DFT results

AM05 gives ZrMnPt [P4/nmm] (remark: not the ground state) a total magnetic moment per atom of 1.27 μB/atom.

DFT-PBEsol predicts that Ca2Rh3 [Immm] has a total magnetic moment per atom of 0.15 μB/atom.

BEEF-vdW gives PbMnF6 [R-3] a total magnetic moment per atom of 0.38 μB/atom.

As measured, CuSeO3 (Pnma) at ambient pressure has a saturation moment per atom of 0.14 μB (powder, magnetometry). rVV10 predicts that copper selenite [P-1] (at 2 GPa) (remark: not the ground state) has a total magnetic moment per atom of 0.20 μB/atom.

hybrid DFT (HSE06) predicts that ScCo2Pb [Fm-3m] has a total magnetic moment per atom of 0.79 μB/atom.

DFT-PBEsol gives Fe2Ni3Ag [P4/mmm] a total magnetic moment per atom of 1.14 μB/atom.

DFT-PBEsol predicts that NiCoS2 [R-3m] has a total magnetic moment per atom of 0.16 μB/atom.

TM predicts that VFe4 [I4/mmm] (remark: doubtful) has a total magnetic moment per atom of 1.54 μB/atom.

optB88-vdW gives SrMoF6 [I4/m] (+2% uniaxial strain along [110]) a total magnetic moment per atom of 0.25 μB/atom.

r2SCAN+D3(BJ) gives HfVI6 [C2/m] a total magnetic moment per atom of 0.00 μB/atom.

PBEsol+SOC predicts that Zr2VMo [R-3m] has a total magnetic moment per atom of 0.00 μB/atom.

DFT-PBEsol predicts that GdZn2Al2 [I4/mmm] has a total magnetic moment per atom of 1.41 μB/atom.

DFT-PBEsol gives MnRh2Ga [Fm-3m] (uniaxial [001] strain of +1.5%) a total magnetic moment per atom of 1.02 μB/atom.

Measurements on Mn4N (ε, Pm-3m) at ambient pressure find a saturation moment per atom of 0.23 μB (extrapolated to 0 K). PBEsol+SOC gives antiperovskite tetramanganese nitride (at 12 GPa) (remark: doubtful) a total magnetic moment per atom of 0.15 μB/atom.

BEEF-vdW gives YMn2Ge2 [I4/mmm] a total magnetic moment per atom of 0.83 μB/atom.

WC gives AgErS2 [R-3m] a total magnetic moment per atom of 0.74 μB/atom.

optB88-vdW gives HfTiMoCo [P4mm] (at the lattice parameters of HfTiMoPt) a total magnetic moment per atom of 0.08 μB/atom.

DFT (r2SCAN) predicts that YMnSi [P4/nmm] has a total magnetic moment per atom of 0.66 μB/atom.

RS-DDH gives K2MnCl4Br2 [I4/mmm] a total magnetic moment per atom of 0.33 μB/atom.

r2SCAN+rVV10 predicts that Sc4HfTiCo6 [I4/mmm] (remark: doubtful) has a total magnetic moment per atom of 0.21 μB/atom.

v2-sregTM gives iron dicarbide [Pnnm] (at the lattice parameters of FeN2) a total magnetic moment per atom of 0.26 μB/atom.

MVS gives PtNi3O6 [R3] ((0001) in-plane biaxial strain of +3%) a total magnetic moment per atom of 0.00 μB/atom.

hybrid DFT (HSE06) predicts that Cs2NaLiMn2Te4 [C222] (remark: not the ground state) has a total magnetic moment per atom of 1.00 μB/atom.

BEEF-vdW gives VPbO2 [R-3m] (uniaxial [11-20] strain of -2%) a total magnetic moment per atom of 0.45 μB/atom.

PBEsol+SOC gives Gd3Na2InS6 [C2/m] a total magnetic moment per atom of 1.74 μB/atom.

hybrid DFT (HSE06) predicts that Y3Co2Ga [P4/mmm] has a total magnetic moment per atom of 0.25 μB/atom.

BEEF-vdW predicts that CuNiGe3O8 [Cm] ((100) in-plane biaxial strain of -0.75%) (remark: doubtful: the cell isn't fully relaxed) has a total magnetic moment per atom of 0.23 μB/atom.

DFT (LDA) gives NaMoTl2F6 [Fm-3m] (-1% biaxial strain in the (111) plane) a total magnetic moment per atom of 0.30 μB/atom.

EV93 predicts that Cr5Al [P4/mmm] (remark: doubtful) has a total magnetic moment per atom of 0.47 μB/atom.

r2SCAN-L gives spinel MgV2O4 ((001) in-plane biaxial strain of +3%, no out-of-plane cell relaxation) (remark: not the ground state) a total magnetic moment per atom of 0.57 μB/atom.

PBEsol+U gives ZnCrP2O7 [P1] a total magnetic moment per atom of 0.36 μB/atom.

BEEF-vdW predicts that SnFe3Ge2 [P6/mmm] (uniaxial [11-20] strain of -1.5%) has a total magnetic moment per atom of 0.82 μB/atom.